Zr2MoRh [Fm-3m] was studied in LDA, where its mean atomic volume equals 17.0 Å^3/atom. 2H beta-GaSe (under uniaxial strain of +0.75% in the [11̄00] direction) was studied in r²SCAN+D3(BJ), where its mean atomic volume equals 24.7 Å^3/atom. Measurements on unstrained GaSe (P63/mmc) find a volume of 24.24 Å³/atom (diffraction). Cd3SSe2 [Cc] was studied in GAM, where its mean atomic volume equals 29.9 Å^3/atom. Within MS-B86bl, trigonal C₂Ta₂WZr [P3m1, no. 156] is found to have a mean atomic volume of 14.1 Å^3/atom. tetragonal HfZn₂Zr₃ [P4mm, no. 99] was studied in mBEEF, where its mean atomic volume equals 20.0 Å^3/atom. Within Stillinger-Weber (force field), Cd7S2Se3Te2 [R3m] is found to have a mean atomic volume of 28.5 Å^3/atom. Within r²SCAN+D3(BJ), orthorhombic HfO₈Sn₃ [Pmmm, no. 47] is found to have a mean atomic volume of 12.1 Å^3/atom. ScAuIn5 [P4/mmm] was studied in LDA, where its mean atomic volume equals 22.1 Å^3/atom. Within MACE-MPA-0 (machine-learned potential), monoclinic HfMg₃N₆TiZr [C2, no. 5] is found to have a mean atomic volume of 11.0 Å^3/atom. tetragonal Ru₃Zr₅ [P4/mmm, no. 123] (under uniaxial strain of -2.25% in the [110] direction) was studied in CHGNet 0.3.0 (machine-learned potential), where its mean atomic volume equals 19.3 Å^3/atom. monoclinic CdHg₂S₃ [Cc, no. 9] was studied in r2SCAN, where its mean atomic volume equals 25.8 Å^3/atom. Within r2SCAN, half-Heusler AsLiZn is found to have a mean atomic volume of 17.2 Å^3/atom. NbRu [Cmmm] was studied in HSE06, where its mean atomic volume equals 15.5 Å^3/atom. Experiment gives NbRu (P4/mmm) a volume of 15.88 Å³/atom (diffraction). orthorhombic HfO₈Ti₃ [C222, no. 21] was studied in PBEsol, where its mean atomic volume equals 12.0 Å^3/atom. tetragonal H₂O₂ScY [P4̄m2, no. 115] was studied in r2SCAN, where its mean atomic volume equals 11.0 Å^3/atom. Within r²SCAN+D3(BJ), tetragonal Nb₈Se₃Te [I4mm, no. 107] is found to have a mean atomic volume of 19.6 Å^3/atom. orthorhombic AgInSe₃Sr [Cmcm, no. 63] was studied in MACE-MPA-0 (machine-learned potential), where its mean atomic volume equals 25.4 Å^3/atom. Within r2SCAN, hexagonal NTa [P6̄2m, no. 189] is found to have a mean atomic volume of 11.4 Å^3/atom. In the lab, NTa (P-62m) shows a volume of 11.34 Å³/atom (diffraction). Within WC, stishovite (SiO2) [P42/mnm] is found to have a mean atomic volume of 7.9 Å^3/atom. In experiments on it, the volume is 7.75 Å³/atom (diffraction). tetragonal AgAuPtY [I4̄m2, no. 119] (under uniaxial strain of -0.5% in the [001] direction) was studied in HSE06, where its mean atomic volume equals 18.7 Å^3/atom. tetragonal BaO₂Sr [I4₁/amd, no. 141] was studied in PET-OMat-S (machine-learned potential), where its mean atomic volume equals 19.9 Å^3/atom. NbMo4Si [Amm2] was studied in HSE06, where its mean atomic volume equals 15.2 Å^3/atom. Within PBEsol, Y2LaSi6 [P6/mmm] is found to have a mean atomic volume of 19.4 Å^3/atom. orthorhombic O₃Pb₂Zn [Immm, no. 71] was studied in PBEsol, where its mean atomic volume equals 15.3 Å^3/atom. MgHg4S4Se [R3m] (+0.8% biaxial strain in the (0001) plane) was studied in r²SCAN+D3(BJ), where its mean atomic volume equals 25.8 Å^3/atom. Mo2RuIr5Al4 [I4/mmm] (+0.8% uniaxial strain along [100]) was studied in PBEsol, where its mean atomic volume equals 13.7 Å^3/atom. hexagonal C₆N₆O₃ [P6₃/m, no. 176] was studied in HSE06+D3(BJ), where its mean atomic volume equals 13.5 Å^3/atom. monoclinic Al₂In₃SbTe₆ [C2/m, no. 12] was studied in HSE06, where its mean atomic volume equals 30.1 Å^3/atom. orthorhombic Hg₃Se₂Te [C222, no. 21] was studied in PBEsol, where its mean atomic volume equals 30.6 Å^3/atom. Within r2SCAN, Pd4Cu [I4/mmm] is found to have a mean atomic volume of 14.3 Å^3/atom. rhombohedral Cl₆Rb₃Y [R3̄, no. 148] was studied in r²SCAN+D3(BJ)-ATM, where its mean atomic volume equals 34.7 Å^3/atom. Within HSE06, trigonal F₆KLaSn [P3, no. 143] is found to have a mean atomic volume of 16.1 Å^3/atom.